Calculated properties

ordered Sn0.25Ge0.125Si0.625 (space group P-42m) (+3% uniaxial deformation along [110]) was studied in HSE06 hybrid DFT, where its computed Eg (direct) equals 0.637 eV. Within LAK, Ba3Sr3Te2Se4 (space group C2) is found to have a computed Eg (direct) of 2.533 eV. ordered Mg0.5Zn0.5Se (space group Pmn21) was studied in HSE06 hybrid DFT, where its computed Eg (direct) equals 2.891 eV. Within mTASK, Ag2AlBS4 (space group I-4) (-0.75% biaxial strain in the (001) plane) is found to have a computed Eg (direct) of 3.789 eV. Within HSE06+D3, InSeI (space group C2/m) is found to have a computed Eg (direct) of 2.244 eV. Within HISS, Cd2HgZnTe4 (space group P3m1) (+2.25% [0001]/[11-20] shear strain) is found to have a computed Eg (direct) of 1.329 eV, a strain energy of 0.794 meV/atom and a shear stress of 0.341 GPa. cadmium selenate (CdSeO4) (space group Pmn21) was studied in CAM-B3LYP, where its computed Eg (direct) equals 7.454 eV. ordered AgTe0.25S1.75 (space group P1) was studied in HSE06 hybrid DFT, where its computed Eg (direct) equals 2.374 eV. In experiments on unstrained AlSb (phase not stated), the smallest direct gap is 2.2 eV (77 K). Within HSE06 hybrid DFT, wurtzite aluminum antimonide (under biaxial strain of -2.25% in the (0001) plane, other dimensions fixed) is found to have a computed Eg (direct) of 1.893 eV. KAg2CuO2 (space group I4/mmm) was studied in HSE06 hybrid DFT (remark: doubtful), where its computed Eg (direct) equals 2.841 eV. Within DFT (PBEsol), SrCaCdTeO6 (space group Cm) is found to have a computed Eg (direct) of 1.948 eV. Within TPSS, cubic strontium fluoride (space group Fm-3m) (+1.5% [001]/[110] shear strain) is found to have a computed Eg (direct) of 7.637 eV. Within HISS, Rb3WO3F3 (space group R3) (+4.5% [1-100]/[11-20] shear strain) is found to have a computed Eg (direct) of 6.934 eV. Within HSE06 hybrid DFT, germanium carbide (GeC) (space group P63mc) (lattice parameters set to SiC values) is found to have a computed Eg (direct) of 4.948 eV. Cd2MgS2Te (space group Imm2) was studied in HSE06 hybrid DFT, where its computed Eg (direct) equals 1.966 eV. BaSBr (space group Immm) was studied in HSE03, where its computed Eg (direct) equals 3.205 eV. Within GLLB-SC, GeSi2 (space group I-4m2) (+2.4% [001] uniaxial strain, lateral dimensions fixed) is found to have a computed Eg (direct) of 1.080 eV. Within M06-HF, lithium arsenide (Li3As) (space group Pm-3n) (lattice parameters set to Li3P values) is found to have a computed Eg (direct) of 5.684 eV. Within r2SCAN meta-GGA, SnCdZn6Se8 (space group P-42m) is found to have a computed Eg (direct) of 1.349 eV. Within CAM-B3LYP, barium nitride (Ba3N2) (space group R-3c) is found to have a computed Eg (direct) of 3.369 eV. CaY2O4 (space group Fd-3m) was studied in DFT-LDA, where its computed Eg (direct) equals 4.217 eV. Within HSE06 hybrid DFT, LiBaAs (space group P4/nmm) is found to have a computed Eg (direct) of 0.828 eV. TiAuIn (space group F-43m) ((001) biaxial strain, ε = +1%) was studied in HSE06 hybrid DFT, where its computed Eg (direct) equals 1.058 eV. half-Heusler TiIrAs (P = 2 GPa) was studied in DD-r2SCANH, where its computed Eg (direct) equals 1.619 eV. Within HSE06 hybrid DFT, Sc2GaAl3N6 (space group P3m1) is found to have a computed Eg (direct) of 3.155 eV. CdZnSnSe4 (space group I-4) ((001) biaxial strain, ε = +2%) was studied in DFT (PBEsol), where its computed Eg (direct) equals 0.769 eV. Within DD-RSH-CAM, InGa2AlP4 (space group I-42m) is found to have a computed Eg (direct) of 2.289 eV. Al3BP3As (space group Pmm2) was studied in DFT (PBEsol), where its computed Eg (direct) equals 0.575 eV. Measurements on unstrained SiO2 (P42/mnm) find an optical gap of 8.75 eV (single crystal, 290 K, optical absorption threshold). Within HSE06 hybrid DFT, orthorhombic tridymite (silica) (space group C2221) ((100) biaxial strain, ε = -1%) is found to have a computed Eg (direct) of 7.476 eV, a strain energy of 0.892 meV/atom and an average in-plane normal stress (+ tensile, − compressive) of -0.939 GPa. BaSrCaF6 (space group Imm2) was studied in DD-RSH-CAM, where its computed Eg (direct) equals 12.80 eV. CaCdH2O2F2 (space group Pm) was studied in DFT (PBEsol), where its computed Eg (direct) equals 3.195 eV. Within evGW0@PBEsol, NaAu3TiS4 (space group P-43m) is found to have a computed Eg (direct) of 1.104 eV.